SevenNet-l3i5 (machine-learned potential) predicts that ordered PbS0.5Te0.5 in C2/m has a bulk modulus B0 of 42 GPa.

DFT (PBEsol) gives Heusler TiCu2Al a volume of 13.2 Å3/atom. Experiment gives TiCu2Al (Fm-3m) a volume of 13.66 Å³/atom (diffraction).

HSE06+D3 predicts that carbon disulfide (CS2) in Cmce (under 2 GPa) has a CBM effective mass of 0.76 m₀.

r2SCAN meta-GGA gives HfCrNb2C4 in C2/m (spins alternating (110) planes) an electronic density of states near the Fermi level (within about 0.4 eV) of 0.300 states/eV per atom and a largest atomic spin magnetic moment of 2.342 μB.

HSE06 hybrid DFT predicts that ordered ScAs0.5Sb0.5 in R-3m ((10-10) in-plane biaxial strain of +1.5%, no out-of-plane cell relaxation) has a calculated electronic band gap of 0.00 eV.

rVV10 gives VNi2Te6 in C2/m (under 6 GPa) a maximum first-shell bond length around tellurium of 2.699 Å and a volume change of -11.35 %.

HSE06 hybrid DFT gives V2FeGaN in P4/mmm (remark: doubtful) a magnetization M of 0.03 μB per atom.

DFT (PBEsol) predicts that Ta2Co2Al in P4/mbm (remark: without LO-TO splitting) has a top zone-centre optical mode of 327 cm-1.

r2SCAN meta-GGA gives InSbCl6 in C2/m a density of 3.174 g/cc, a mean nearest-neighbour distance of 2.548 Å, an a-axis length of 11.72 Å, a lattice parameter b of 7.262 Å, a unit-cell edge length c of 6.707 Å and a conventional-cell β of 124.5 deg.

HSE06 hybrid DFT gives MnPt2Ni8 in C2/m (remark: doubtful: it includes the strain energy of another functional's geometry) a ΔEf of -0.19 eV/atom.

PBEsol+U+SOC predicts that MgY2FeO6 in C2/m (under 6 GPa) has a magnetization M of 0.20 μB per atom.

DFT (PBEsol) gives copper metasilicate (CuSiO3) in R-3 a magnetization M of 0.20 μB per atom.

GLLB-SC gives POF in P21 (uniaxially strained by +3.6% along [001]) (remark: doubtful: the cell may not be fully relaxed) a mh* (harmonic average over directions) of 1.479 m₀.

HSE06 hybrid DFT gives ZrNb2Al4 in I4/mmm (remark: doubtful: it includes the strain energy of another functional's geometry) a ΔEf of -0.51 eV/atom.

MACE-MPA-0 (machine-learned potential) gives TaNbPtCo3 in R3m (remark: without LO-TO splitting) a top zone-centre optical mode of 311 cm-1.

DFT (PBEsol) predicts that CdScPS in R3m has a CBM effective mass of 0.25 m₀.